Computed values

Compound & Space group & System & Theory & Remark & Result & experiment \\
\hline
As$_2$MoP$_2$W & #8 & - & LDA & - & density of states within about 0.2 eV of the Fermi energy 0.184 states/eV per atom & - \\
dilithium cyanamide (Li$_{2}$CN$_{2}$) & I4/mmm & -1% biaxial strain in the (001) plane & r²SCAN & - & direction-averaged hole mass m$_{h}$ (harmonic mean) 1.134 m0; total energy per atom referenced to zero strain 0.687 meV/atom; average in-plane stress (σ$_{xx}$ + σ$_{yy}$)/2 (tensile > 0) -0.723 GPa & - \\
Sr$_{2}$Ca$_{2}$SiGe & Imma & -3% biaxial strain in the (001) plane & PBEsol & - & total energy per atom referenced to zero strain 9.793 meV/atom; average in-plane stress (σ$_{xx}$ + σ$_{yy}$)/2 (tensile > 0) -1.774 GPa & - \\
Pu$_{3}$Ge & P4mm & - & PBEsol & - & density of states within about 0.4 eV of the Fermi energy 2.892 states/eV per atom; polycrystalline shear modulus in the Voigt-Reuss-Hill approximation 41.34 GPa; Hill-averaged Young's modulus 103.1 GPa; C$_{11}$ 106.2 GPa; C$_{12}$ 70.24 GPa; C$_{13}$ 44.44 GPa & - \\
Zr$_{2}$NbGe$_{2}$ & P4/mbm & - & SevenNet-l3i5 (machine-learned potential) & - & polycrystalline shear modulus in the Voigt-Reuss-Hill approximation 52.19 GPa; Hill-averaged Young's modulus 139.6 GPa; C$_{11}$ 206.7 GPa; C$_{12}$ 119.3 GPa; C$_{13}$ 108.5 GPa; C$_{33}$ 199.1 GPa & - \\
CaLiAs & P$\bar{6}$m2 & - & PBEsol & - & formation energy per atom -0.92 eV per atom & - \\
Cs$_{2}$KInCl$_{4}$ & Cm & - & SevenNet-0 (machine-learned potential) & - & formation energy per atom -1.74 eV per atom & - \\
Zr3Ni4Zn2 & C2/m & - & AM05 & - & density of states within about 0.2 eV of the Fermi energy 0.709 states/eV per atom & - \\
Mo$_{3}$W$_{5}$ & Im$\bar{3}$m & - & TM & doubtful: it includes the strain energy of another functional's geometry & formation energy per atom 0.00 eV per atom & - \\
Rb2K2Zn2SiGe & Cm & - & PET-MAD-S 1.6 (machine-learned potential) & - & mean atomic volume 32.8 A^3/atom & - \\
ω-tungsten diboride & - & - & PET-OMAD-S (machine-learned potential) & - & mean atomic volume 9.1 A^3/atom & volume 8.91 Å³/atom (diffraction) \\
Mg4ScAlO7 & P63/mmc & - & rigid-ion Morse (force field) & - & bulk modulus B 153 GPa & - \\
PdNb2Se6 & C2/m & -1.5% biaxial strain in the (100) plane, other dimensions held & SG4 & - & density of states within about 0.2 eV of the Fermi energy 0.232 states/eV per atom & - \\
GaB$_{4}$AsSb$_{4}$ & Cm & -3.6% biaxial strain in the (001) plane & mBEEF & - & density of states within about 0.2 eV of the Fermi energy 0.081 states/eV per atom & - \\
TiTa2Mo & Pm-3m & - & PET-MAD-S 1.6 (machine-learned potential) & - & bulk modulus B 143 GPa & - \\
Na9NTe3 & Pm-3m & - & PBEsol & doubtful & direction-averaged hole mass m$_{h}$ (harmonic mean) 1.428 m0 & - \\
SnCdS2 & P-3m1 & - & WC & - & formation energy per atom -0.45 eV per atom & - \\
C7H8O2Te & P-1 & - & HSE06+D3 & - & mean atomic volume 11.0 A^3/atom & - \\
CsAsCl6 & F-43m & - & MS-B86bl & doubtful & direction-averaged hole mass m$_{h}$ (harmonic mean) 5.515 m0 & - \\
Ti$_{2}$W$_{10}$Al$_{3}$Cu & Fmm2 & - & r²SCAN & - & lattice parameter along the a axis 9.977 Å; b 9.987 Å; length of lattice vector c 9.816 Å; calculated density 14.12 g/cm³; average nearest-neighbor distance ⟨d$_{NN}$⟩ 2.545 Å; shortest Cu–neighbor distance in the first coordination shell 2.728 Å & - \\
Ba2GaVO6 & Fm-3m & - & PBEsol & - & polycrystalline shear modulus in the Voigt-Reuss-Hill approximation 95.58 GPa; Hill-averaged Young's modulus 241.3 GPa; C$_{11}$ 256.8 GPa; C$_{12}$ 125.6 GPa; C$_{44}$ 123.0 GPa & - \\
Hf$_{3}$PbO & Cmcm & - & OFR2 & - & mean atomic volume 17.8 A^3/atom & - \\
WMo$_{3}$TiC$_{5}$ & Amm2 & - & PET-OMat-S (machine-learned potential) & - & formation energy per atom -0.21 eV per atom & - \\
Pt$_{2}$Ni$_{3}$TiAl$_{6}$ & Amm2 & +2.25% uniaxial strain along [100] & r²SCAN & - & mean atomic volume 13.5 A^3/atom & - \\